Calculations on Cd1 Mg1 Se2 in R3m with DFT-PBEsol yield a theoretical bandgap energy of 1.25 eV. With WC, we obtain for AgPd2Pt5 in Amm2 a density of states N(E) averaged over approximately EF ± 0.4 eV of 1.361 states/eV per atom. Measurements on Mo1 Te2 (P21/m) find a formation enthalpy of -84 kJ/mol (powder, 298.15 K, quoted from O'Hare and Hope). Calculations on Mo1 Te2 in P-6m2 with rVV10 yield a formation energy of -0.17 eV/atom. With DFT (r2SCAN), we obtain for Au1 Sb1 Sr1 in P-6m2 (ε_[11-20] = +1.6%, uniaxial) (remark: without LO-TO splitting) a top zone-centre optical mode of 147 cm-1. Calculations on Ge1 Si3 Ta2 in P4/nmm (cell parameters taken from W2GeSi3) with TM yield a density of states N(E) averaged over approximately EF ± 0.4 eV of 0.265 states/eV per atom. Calculations on Ag1 Al2 Co4 Cu1 in Cmmm (+1.5% isotropic strain within the (001) plane) with EAM (force field) (remark: without LO-TO splitting) yield a top zone-centre optical mode of 323 cm-1. Calculations on Al1 Ti1 W1 in I4mm with DFT-PBEsol yield a minimum optical phonon frequency ω_min at the Γ point (imaginary modes negative) of 200.9 cm-1. With PET-OMat-S (machine-learned potential), we obtain for Pd2 Ti1 Zr3 in Amm2 a bulk modulus B of 118 GPa.